Calculated properties

Task: estimate the HSE06 result for zinc-blende ZnS (space group F-43m).
Answer: V/N 20.0 Å³/atom
Experiment gives ZnS (F-43m) a volume of 19.09 Å³/atom (diffraction).

Task: estimate the r2SCAN result for the Sr$_{2}$Cd$_{6}$In (201) surface (space group #63) (remark: perhaps lowered by a distortion).
Answer: E$_{surf}$ 0.62 J m⁻²

Task: estimate the r2SCAN result for double perovskite Ba$_{2}$LuNbO$_{6}$.
Answer: V/N 14.7 Å³/atom

Task: estimate the r2SCAN+U result for the Zn$_{2}$Ti$_{3}$O$_{8}$ (11-22) surface (space group #186).
Answer: E$_{surf}$ 1.20 J m⁻²

Task: estimate the r2SCAN result for D022 HfGa$_{3}$.
Answer: r2SCAN product λ⟨ω²⟩ of EPC constant and mean square phonon frequency 81 meV², α²F-weighted log-average phonon energy from r2SCAN 14.3 meV and thermodynamic critical field H$_{c}$ at 0 K 0 mT

Q: What does G0W0@r2SCAN give for Co2RuAl (space group Fm-3m) (start: r²SCAN)?
A: The τ$_{e}$ at 2 eV (G₀W₀) is 6.1 fs, the electron inelastic mean free path λ at 2 eV in the G0W0 approximation is 4.6 nm, the τ$_{h}$ at 2 eV (G₀W₀) is 8.7 fs, the hole IMFP at 2 eV (G0W0) is 1.6 nm, the electron inelastic mean free path λ at 5 eV in the G0W0 approximation is 1.4 nm and the ratio of majority-spin to minority-spin electron inelastic mean free paths at 2 eV (G0W0) is 5.4.

Q: What does r2SCAN give for SrYScTe$_{4}$ (space group #10)?
A: The calculated E$_{P}$ at the smallest direct gap is 0.02 eV.

Q: What does DD-RSH-CAM with spin-orbit coupling give for lithium niobite (LiNbO$_{2}$) (space group #194)?
A: The calculated minimum direct energy gap less the fundamental gap with the dielectric-dependent range-separated hybrid DD-RSH-CAM is 0.00 eV.

Task: estimate the r2SCAN result for hexagonal Mn$_{5}$Si$_{3}$.
Answer: net magnetization 1.75 μB/atom

Q: What does r2SCAN give for CsAg$_{5}$S$_{3}$ (space group #51)?
A: The net magnetization is 0.00 μB/atom.

Task: estimate the the Bethe-Salpeter equation (on r2SCAN's bands, from G0W0's gap) result for pseudowollastonite-type strontium metagermanate.
Answer: calculated lowest dipole-allowed excitonic transition energy (using the G_0W_0 gap) 5.88 eV

Q: What does r2SCAN give for rock-salt magnesium selenide?
A: The modulus of rigidity (G) is 47 GPa and the elastic modulus is 113 GPa.

Q: What does G0W0@r2SCAN (with r2SCAN's spin-orbit coupling added) give for Ga$_{4}$SbAs$_{3}$ (space group #215)?
A: The smallest direct bandgap in single-shot GW (G₀W₀) with spin–orbit effects is 0.75 eV and the calculated difference between the direct and fundamental band gaps (G0W0+SOC) is 0.00 eV.

Task: estimate the Boltzmann equation in r2SCAN result for Zn$_{3}$BeS$_{4}$ (space group #160).
Answer: ratio of coherence conductivity κ$_{c}$ to total lattice thermal conductivity κ$_{L}$ at room temperature (BTE with the r2SCAN functional) 1.81 %, lattice thermal conductivity anisotropy ratio κ$_{max}$/κ$_{min}$ at room temperature (BTE, r2SCAN) 1.14, smallest principal value of the lattice thermal conductivity tensor at room temperature from the Boltzmann transport equation with r²SCAN 16.86 W/m-K, mean phonon Γ/ω at room temperature (r2SCAN BTE) 1.16 % and r2SCAN direction-averaged lattice thermal conductivity κ$_{L}$ at room temperature 18.48 W/m-K

Task: estimate the r2SCAN+rVV10 result for the KAu$_{3}$In$_{4}$ (101) surface (space group #123).
Answer: E$_{surf}$ 0.72 J m⁻²

Task: estimate the HSE06 result for CdInSbTe (space group R3m).
Answer: calculated smallest direct gap 0.82 eV

Task: estimate the r2SCAN result for melilite-type distrontium magnesium disilicate.
Answer: r2SCAN-calculated ε$_{inf}$ 2.71

Q: What does r2SCAN give for FePd$_{8}$ (space group #139)?
A: The incompressibility is 186 GPa.

Task: estimate the ensemble Monte Carlo (on r2SCAN's valleys corrected by HSE06, with an input set by hand) result for MgHgGe$_{2}$P$_{4}$ (space group #82) (bands: hse06, direction: fastest, kelvin: 300, field: 100, length: 50, height: 0.4) (remark: with an input chosen by hand).
Answer: electron ⟨v⟩ over the first 50 nm travelled at F = 100 kV/cm 4.25 10⁷ cm/s and electron mobility parallel to the electric field (Monte Carlo) 2200 cm²/(V s)

Task: estimate the r2SCAN result for Ti$_{4}$SiC$_{2}$ (space group #63).
Answer: hyperbolic bandwidth 0.00 eV, C* (CIE L*C*h) 2, L* 74, CIELAB red–green component -1, b* -2 and minimum plasma frequency over polarization directions 2.62 eV

Q: What does r2SCAN, harmonic give for Sc$_{3}$GeSe$_{2}$ (space group #71)?
A: The r2SCAN rms vibrational amplitude of Ge per Cartesian direction at 298 K is 0.0752 Å.

Q: What does r2SCAN give for the Ag$_{2}$CdSnTe$_{4}$ (001) surface (space group #121) (remark: may be polar)?
A: The E$_{surf}$ is 0.63 J m⁻².

Q: What does r2SCAN, for the best-conducting or the mean polarisation give for Fe$_{2}$Co$_{3}$Si (space group #164) (remark: above a zero of ε1 at 1.13 eV that is too damped to count)?
A: The lowest plasmon energy (best-conducting or mean polarization) is 18.23 eV.

Q: What does r2SCAN give for Be$_{2}$GeSiAs$_{4}$ (space group #82)?
A: The r2SCAN-calculated ε$_{inf}$ is 10.39.